First-principles data

monoclinic Al2Mg2Se5 in #9 was studied in r2SCAN+rVV10, where its density equals 3.62 g/cm³, its energy above competing phases equals 38 meV/atom and its cohesive energy equals 3.92 eV/atom.
Within r²SCAN, tetragonal PaInO4 in #88 is found to have a net magnetic moment of 0.00 μB per atom.
cubic IrLaH6 in #205 was studied in r²SCAN, where its density equals 7.41 g/cm³ and its cohesive energy equals 3.74 eV/atom.
monoclinic Al2Mn7O10 in #5 was studied in r2SCAN+U, where its volume equals 13.1 Å³ per atom.
orthorhombic NiCoW2Si2 in #40 (NSP calculation) was studied in r²SCAN, where its bulk modulus equals 296 GPa.
Ruddlesden–Popper Zr2Ba3O7 was studied in the RPA on formation and cohesion (on PBEsol's orbitals) (remark: from hcp Zr), where its formation energy by the RPA equals -3.44 eV per atom.
KAg2AsSe4 in I-42m was studied in HSE, where its computed band gap equals 0.80 eV.
NiWN2 in Cmcm was studied in GGA-PBE, where its net magnetic moment equals 0.00 μB per atom.
Within r²SCAN, hexagonal CuCs3O3 in #176 is found to have a net magnetic moment of 0.00 μB per atom.
Within r²SCAN, hexagonal ZrSc6As3 in #186 is found to have a volume of 21.0 Å³ per atom.
Within GGA-PBEsol, C15 Ni2Ca is found to have a logarithmic mean energy of the phonons that couple of 18.8 meV and a product of λ and the phonons' mean square energy of 82 meV².
Within r²SCAN, cubic TcNbSrKO6 in #216 is found to have a formation energy of -2.60 eV per atom.
monoclinic Tl4SiS4 in #9 was studied in GGA-PBE, where its computed band gap equals 1.96 eV. In the lab, Tl4SiS4 (phase not stated) shows a band gap of 2.2 eV.
BeGa2Se4 in I-4 was studied in GGA-PBE, where its formation energy equals -0.65 eV per atom.
rock-salt NpSb was studied in r2SCAN+rVV10, where its volume equals 31.4 Å³ per atom. In experiments on it, the volume is 30.58 Å³/atom (diffraction).
Within r²SCAN, CsSrCuC4 in Cm is found to have a formation energy of 0.26 eV per atom.